DFT results

| crystal | symmetry | system | experiment | theory | remark | result |
|---|---|---|---|---|---|---|
| Mg<sub>6</sub>Pd<sub>2</sub>Zn | P-3m1 | tin at the magnesium position (SnMg) (next to 3 Mg, 3 Pd and 1 Zn), sublattice concentration 1/24 | - | HISS | - | density of states within about 0.4 eV of the Fermi energy 0.249 states/eV per atom |
| bismuth diselenide | C2/m | - | - | r²SCAN+D3(BJ) | doubtful | average electron effective mass 0.23 mₑ |
| (100) BaMgPt<sub>2</sub>Al surface | I-4m2 | 6.4 Å slab | - | rVV10 | - | density of states within about 0.2 eV of the Fermi energy 0.460 states/eV per atom |
| Ca3Ag3AsSb2 | P-62m | (10-10) surface, 12.7 Å film | - | r2SCAN meta-GGA | - | work function 3.08 eV |
| Ti<sub>2</sub>Nb<sub>2</sub>CN<sub>3</sub> | C2/m | - | - | HSE06 hybrid DFT | - | density of states within about 0.4 eV of the Fermi energy 0.252 states/eV per atom |
| SmPtSn | P-62m | - | a = 7.501, c = 4.076 Å (Guinier X-ray powder diffraction) | DFT (PBEsol) | - | cell parameter a 7.455 angstrom; cell parameter along the c axis 4.130 angstrom |
| (11-20) LiBaP surface | P6<sub>3</sub>/mmc | 6.7 Å slab | - | DFT (PBEsol) | - | CBM depth below vacuum 2.77 eV |
| (100) rubidium silver bismuth chloride surface | I4/m | 3.7 Å slab | - | SG4 | - | calculated E<sub>g</sub> 0.23 eV |
| Ti<sub>2</sub>Ru | Cmcm | neutral missing ruthenium atom (VRu), calculated in a cell of 36 atoms | - | DFT (PBEsol) | - | density of states within about 0.4 eV of the Fermi energy 0.870 states/eV per atom |
| trirutile nickel tantalate | - | cadmium at the nickel position (CdNi), sublattice concentration 1/4 | - | HSE06 hybrid DFT | - | calculated width of the largest electronic gap close to E<sub>F</sub> 4.297 eV; calculated E<sub>gap</sub> (HOMO-LUMO) 4.297 eV; net spin magnetic moment per cell 6 Bohr magnetons; maximum site-projected spin moment 1.743 Bohr magnetons |
| HfTi<sub>2</sub>Sb | Cmcm | - | - | HSE06 hybrid DFT | - | calculated E<sub>g</sub> 0.00 eV |
| Ba2Ca3Ag2 | C2/m | (110) surface, 8.4 Å film | - | rev-vdW-DF2 | - | work function 2.64 eV |
| (110) LiBa<sub>2</sub>RuO<sub>6</sub> surface | Fm-3m | 11.3 Å slab | - | r²SCAN+D3(BJ)-ATM | - | density of states within about 0.2 eV of the Fermi energy 0.397 states/eV per atom; spin polarization ratio near the Fermi energy 98.42 %; maximum site-projected spin moment 0.787 Bohr magnetons |
| Cu<sub>3</sub>AsS<sub>4</sub> | Pmn2<sub>1</sub> | iron at the arsenic position (FeAs), sublattice concentration 1/4 | - | DFT (PBEsol) | - | cell parameter a 7.290 angstrom; b 6.308 angstrom; cell parameter along the c axis 6.078 angstrom; average bond length at the dopant site (4 nearest neighbors) 2.168 angstrom; atomic volume change ΔΩ/Ω<sub>0</sub> -1.296 % |
| LiH<sub>2</sub>N | C2/c | 2D slab, 1-layer-thick film | - | rVV10 | doubtful: two programs disagree under rVV10 | average electron effective mass 0.69 mₑ |
| Sn<sub>3</sub>Ge<sub>7</sub>Si<sub>6</sub> | Cm | phosphorus at the germanium position (PGe) (site 2 of 7), sublattice concentration 1/14 | - | HSE06 hybrid DFT | doubtful | density of states within about 0.4 eV of the Fermi energy 0.142 states/eV per atom |
| BaSr2Pd2 | Cmc21 | - | - | DFT (PBEsol) | - | volume per atom 32.7 Å³ per atom |
| Y<sub>5</sub>AgCu<sub>2</sub> | I4/mcm | neutral missing yttrium atom (VY) (12-fold site), calculated in a cell of 32 atoms | - | HSE06 hybrid DFT | - | density of states within about 0.4 eV of the Fermi energy 0.939 states/eV per atom |
| La2ZnIn | P4/mmm | - | - | HSE12 | - | calculated E<sub>g</sub> 0.00 eV |
| Sc2VO5 | I-4 | - | - | TASK | - | maximum site-projected spin moment 1.321 Bohr magnetons |
| (110) Sc<sub>2</sub>Zr<sub>2</sub>Ag surface | I4/mmm | 4.5 Å slab | - | DFT-LDA | doubtful | density of states within about 0.2 eV of the Fermi energy 1.461 states/eV per atom |
| Sc<sub>3</sub>GeS<sub>2</sub> | P-3m1 | - | - | HSE12s | - | calculated E<sub>g</sub> 0.00 eV |
| ErRuAuSn | I-4m2 | - | - | HSE12s | doubtful: the cell and its end members may not have kept one structure | mixing enthalpy with respect to Fm-3m ErAu<sub>2</sub>Sn and Fm-3m ErRu<sub>2</sub>Sn 218.9 meV per atom |
| HfPdSn | P6<sub>3</sub>mc | neutral hydrogen in an interstitial position (H<sub>i</sub>), supercell size: 36 atoms, reference: pure elements | - | r2SCAN meta-GGA | - | E<sub>f</sub> 0.80 eV |
| MoCu<sub>3</sub>Se<sub>4</sub> | P-43m | neutral selenium-on-molybdenum antisite (SeMo), calculated in a cell of 32 atoms | - | r²SCAN+D3(BJ) | - | density of states within about 0.4 eV of the Fermi energy 0.626 states/eV per atom |
| InCr<sub>4</sub>CoSe<sub>8</sub> | I-4m2 | arsenic at the selenium position (AsSe) (next to 3 Cr and 1 In), sublattice concentration 1/16 | - | HSE06 hybrid DFT | - | substitution energy E<sub>sub</sub> 0.62 eV |
| MgCdI4 | R-3m | Cu substituting for Cd, 1 in 4 | - | rVV10 | - | net spin magnetic moment per cell 1 Bohr magnetons; maximum site-projected spin moment 0.322 Bohr magnetons |
| Zr3N2 | C2/m | Hf substituting for Zr (site 1 of 2), 1 in 21 | - | HSE12 | - | density of states within about 0.4 eV of the Fermi energy 0.288 states/eV per atom |
| (010) gadolinium monosilicide surface | Pnma | 7.7 Å slab | - | HSE06 hybrid DFT | doubtful: it includes the strain energy of another functional's geometry | surface energy 1.08 J m-2 |
| Ga<sub>4</sub>SeS<sub>3</sub>Te<sub>2</sub> | Cm | - | - | HSE06 hybrid DFT | - | mixing enthalpy with respect to I41md Ga<sub>2</sub>Se<sub>2</sub>Te and I41md Ga<sub>2</sub>S<sub>2</sub>Te 0.732 meV per atom |
| Nb<sub>2</sub>Te<sub>3</sub> | C2/m | - | - | v2-sregTM | - | density of states within about 0.2 eV of the Fermi energy 0.615 states/eV per atom |
| PbO2 | Pnma | (001) surface, 8.5 Å film | - | AM05 | doubtful: it includes the strain energy of another functional's geometry | surface energy 0.93 J m-2 |